Calculated properties

Task: estimate the r2SCAN result for RbAlTiO₄ (Pna2₁, orthorhombic).
Answer: mass density 3.13 g cm⁻³, E_hull (compound itself excluded from the hull) 0 meV per atom and E_coh 5.97 eV per atom

Task: estimate the r2SCAN result for Zr₃Si₂C₂ (P6₃/mmc, hexagonal).
Answer: formation energy -0.68 eV per atom

Q: What does r2SCAN give for Hf3NbC4 (Pm-3m)?
A: The mass density is 11.56 g cm⁻³, the E_hull (compound itself excluded from the hull) is 9 meV per atom, the E_coh is 8.01 eV per atom and the DOS at EF is 0.19 per eV per atom.

Q: What does r2SCAN+rVV10 give for Ni₇PtGa₁₆S₃₂ (Cm, monoclinic)?
A: The maximum local magnetic moment is 1.41 Bohr magnetons and the saturation magnetisation μ_0M_s is 0.00 T.

Task: estimate the r2SCAN result for a (100)-oriented CuIn₂₃Sb₈S₄₈ surface (Pm, monoclinic) (remark: may be polar).
Answer: γ_surf 0.33 J/m2

Q: What does r2SCAN+rVV10 give for ZnSi5P (C2/m)?
A: The magnetic moment per atom is 0.00 μB/atom.

Task: estimate the DD-r2SCANH with spin-orbit coupling result for IrAsTe (P2₁3, cubic).
Answer: smallest vertical gap relative to the band gap Eg, both from DD-r2SCANH 0.54 eV

Q: What does r2SCAN give for Zr₂RhPt₇ (Cmmm, orthorhombic)?
A: The V/N is 15.9 Å³ per atom.

Task: estimate the r2SCAN+rVV10 result for wurtzite ZnO (P63mc).
Answer: V/N 11.8 Å³ per atom
Experiment gives ZnO (P63mc) a volume of 11.80 Å³/atom (diffraction).

Task: estimate the r2SCAN+rVV10 result for Pb₃SnTe₄ (Pmm2, orthorhombic).
Answer: elastic shear modulus 24 GPa and Young's modulus E 61 GPa

Task: estimate the r2SCAN+rVV10 result for BiRu3O9 (R-3).
Answer: maximum local magnetic moment 1.33 Bohr magnetons and saturation magnetisation μ_0M_s 0.00 T

Q: What does r2SCAN+rVV10 give for IrSiTe (C2/c, monoclinic)?
A: The mass density is 9.99 g cm⁻³, the E_hull (compound itself excluded from the hull) is 33 meV per atom and the E_coh is 5.49 eV per atom.

Q: What does HSE06 give for KTlHg₂S₄ (I222, orthorhombic)?
A: The computed energy band gap is 2.32 eV.

Q: What does the study of doping limits (r2SCAN+rVV10, against HSE06's band edges) give for InGa₂O₄F (R3̄m, rhombohedral)?
A: The p-type Fermi level limit above Ev is 2.11 eV and the n-type doping limit below the conduction band minimum is -1.44 eV.

Task: estimate the r2SCAN+U result for defect spinel Zn₂Ti₃O₈.
Answer: computed direct band gap 3.26 eV

Q: What does the study of adsorption in HSE06 (starting from r2SCAN's structures) give for a (011̄1)-oriented Pt₂In₃ surface (P3̄m1, trigonal)?
A: The hydrogen adsorption energy calculated with the HSE06 hybrid functional is 0.04 eV, the sulfur adsorption energy calculated with the HSE06 hybrid functional is -0.23 eV and the hydrogen adsorption energy minus sulfur adsorption energy with the HSE06 hybrid functional is 0.27 eV.

Task: estimate the r2SCAN+U result for a (001)-oriented ordered Ba₀.₂₅Sr₂.₇₅Fe₂O₆ surface (C2/m, monoclinic).
Answer: γ_surf 0.75 J/m2

Task: estimate the RPBE result for the (001) surface of FePt2 (I4/mmm) (slab: large).
Answer: Ead of O using RPBE 1.88 eV

Q: What does r2SCANh give for YAl₃S₆ (R3, rhombohedral)?
A: The computed energy band gap is 3.20 eV.

Q: What does r2SCAN give for Mn₃Ge₂ (R3̄m, rhombohedral)?
A: The mean formation energy of a set of vacancies is 1.50 eV.

Q: What does r2SCAN give for Li10Ba5Ge4SiO20 (I-4)?
A: The formation energy is -2.46 eV per atom.

Task: estimate the r2SCAN result for the (11-1) surface of VSbO5 (C2/c) (remark: may be polar).
Answer: γ_surf 0.94 J/m2

Task: estimate the r2SCAN result for La₂Ti₂SiO₉ (C2/m, monoclinic).
Answer: mass density 5.19 g cm⁻³, E_hull (compound itself excluded from the hull) -6 meV per atom and E_coh 6.90 eV per atom

Task: estimate the r2SCAN result for Co₂Au₃Al₃ (P4/mmm, tetragonal).
Answer: formation energy -0.37 eV per atom

Task: estimate the r2SCAN result for Ta₃Co₄Zn (R3̄m, rhombohedral).
Answer: bulk elastic modulus 212 GPa

Task: estimate the HSE06 result for SrLa₂O₄ (Fd3̄m, cubic).
Answer: computed direct band gap 5.14 eV

Task: estimate the r2SCAN+rVV10 result for half-Heusler ZrNiSn (F4̄3m, cubic).
Answer: elastic shear modulus 83 GPa and Young's modulus E 207 GPa
As measured, it has a shear modulus of 85 GPa (half-Heusler, isotropic polycrystal, printed as c44, RUS) and a Young's modulus of 214 GPa (half-Heusler, polycrystal, RUS).

Task: estimate the HSE06 result for Ni2FeTaO6 (R3).
Answer: V/N 10.5 Å³ per atom

Task: estimate the HSE06 result for K2PdAs2 (Cmcm).
Answer: computed energy band gap 0.00 eV

Q: What does r2SCAN give for Ba₆Sr₄Ac₂Cu₃O₆N₆ (Immm, orthorhombic)?
A: The specific surface energy of the easiest face in its most favourable termination is 0.30 J/m2.

Q: What does HSE06 give for Bi₂MgO₆ (P3̄1m, trigonal)?
A: The computed energy band gap is 2.77 eV.
As measured, Bi2MgO6 (trirutile, P42/mnm) has a band gap of 1.61 eV.

Task: estimate the r2SCAN+U result for RbCu₃Ni₄(P₂O₆F)(P₂O₇)₃ (P1, triclinic).
Answer: bulk elastic modulus 86 GPa